With r2SCAN+rVV10, we obtain for trigonal AgAu2TaTe4 (P3m1, no. 156) an average volume per atom of 25.2 Å3/atom. Calculations on monoclinic Ag2CdGeSe4 (Pc, no. 7) with r2SCAN+rVV10 yield a net magnetic moment μ of 0.00 μB per atom. Calculations on a (001)-oriented monoclinic B4C5Ta6 surface (C2/m, no. 12) with r2SCAN yield an E_surf of 2.08 J/m². Calculations on monoclinic AgCuMgSiTe4 (Pc, no. 7) with r2SCAN+rVV10 yield a decomposition energy ΔEd (compound minus competing phases) of 21 meV/atom and an energy of cohesion of 3.31 eV/atom. Calculations on interstitial H in MgHgTe2 (I-42d) with r2SCAN+rVV10, against HSE06's band edges yield a donor energy level below the bottom of the conduction band of 0.53 eV, an acceptor ionization energy ΔEA from the valence band edge of 1.10 eV, a deepest defect level measured from the nearest band edge of 0.53 eV and an E_f(H_i⁺, EF = E_VBM) of 0.83 eV. With r2SCAN, we obtain for BaBi2Se4 (Imma) an average volume per atom of 33.7 Å3/atom. Calculations on PbSn(BO3)2 (R-3) with diffusion Monte Carlo on cohesion (with LDA's fixed nodes) yield a cohesive energy E_coh from diffusion quantum Monte Carlo of 5.78 eV/atom. With r2SCAN, we obtain for a (101)-oriented triclinic BeCu2SeSiTe3 surface (P1, no. 1) an E_surf of 0.40 J/m². With r2SCAN, we obtain for orthorhombic YNiO3 (yttrium nickelate) (Pnma, no. 62) an average volume per atom of 10.5 Å3/atom. Calculations on tetragonal Gd2LuMg2NO11Si3 (I-4, no. 82) with HSE06 yield a calculated VBM–CBM gap of 3.79 eV. With HSE06, we obtain for LT-zirconium molybdate a calculated VBM–CBM gap of 4.63 eV. Calculations on Ag2HgSnTe4 (I-4) with r2SCAN+rVV10 yield an average volume per atom of 33.4 Å3/atom. Calculations on the (0001) surface of Ni2V2O7 (P-3) (against: GaN) with r2SCAN+rVV10 yield an ionisation potential from a semi-local functional of 8.79 eV and an electron affinity at the semilocal level of 7.63 eV. Calculations on the (12-1) surface of TiF4 (P1) with r2SCAN+U+rVV10 yield an E_surf of 0.32 J/m². With r2SCAN+rVV10, we obtain for trigonal BaO6SiTe (P312, no. 149) an average volume per atom of 13.8 Å3/atom. Calculations on rhombohedral Ca2O5Y2 (R-3m, no. 166) with r2SCAN+rVV10 yield a formation enthalpy of -3.58 eV/atom. With BEEF-vdW, we obtain for La7Pd3 (P63mc) a formation enthalpy of -0.51 eV/atom. With r2SCAN, we obtain for trigonal Ag37Bi2 (P-3, no. 147) a formation enthalpy of 0.03 eV/atom. With r2SCAN, we obtain for cubic BiCu3Te4 (P-43m, no. 215) a formation enthalpy of -0.09 eV/atom. Calculations on a neutral tellurium monovacancy in monoclinic AgGaTe3Zn (Cm, no. 8) (Te-rich chemical potentials) with r2SCAN+rVV10 yield a formation energy of 1.81 eV. Calculations on Na13Nb4O17 (P-1) with r2SCAN yield a mass per unit volume of 3.78 g/cc, a decomposition energy ΔEd (compound minus competing phases) of 15 meV/atom and an energy of cohesion of 4.94 eV/atom. Calculations on W2Se3S (Cm) with the study of doping limits (r2SCAN+rVV10, against HSE06's band edges) yield an n-type Fermi-level pinning position below the conduction band edge of -0.87 eV and an EF − EV at the p-type doping limit of -1.72 eV. With r2SCAN, we obtain for orthorhombic Ge2YZr (Pmn21, no. 31) a calculated VBM–CBM gap of 0.00 eV. Calculations on Li5NiCu2Sn3 (I-4m2) with r2SCAN yield an average volume per atom of 15.9 Å3/atom. Calculations on In3Ga8CmF36 (P321) with r2SCAN yield a bulk modulus B0 of 30 GPa. Calculations on monoclinic AlFr6Sb3 (P21/m, no. 11) with G0W0@r2SCAN (with r2SCAN's spin-orbit coupling added) yield a calculated smallest direct gap from G0W0 with spin-orbit coupling of 1.15 eV and a smallest vertical gap minus band gap by single-shot GW including spin-orbit effects of 0.12 eV. With r2SCAN, we obtain for monoclinic MnN (manganese mononitride) (C2, no. 5) a bulk modulus B0 of 181 GPa. When MnN (I4/mmm) is measured, the bulk modulus is 173 GPa (powder, X-ray diffraction in a diamond anvil cell). Calculations on monoclinic LaPd4Ra3 (P21/m, no. 11) with r2SCAN yield a net magnetic moment μ of 0.00 μB per atom. With r2SCAN+U, we obtain for monoclinic Mo2O5 (molybdenum pentoxide) (C2/m, no. 12) a shear modulus of 44 GPa and a modulus of elasticity in tension of 114 GPa. Calculations on Co3Pd (R-3m) with r2SCAN yield an average volume per atom of 12.0 Å3/atom. Calculations on monoclinic NbO6Re (P21, no. 4) with r2SCAN+rVV10 yield a shear modulus of 57 GPa and a modulus of elasticity in tension of 136 GPa. With r2SCAN+rVV10, we obtain for wurtzite indium antimonide (P63mc, no. 186) a minimum swap energy ΔE_swap over pairs of unlike atoms of 1.79 eV.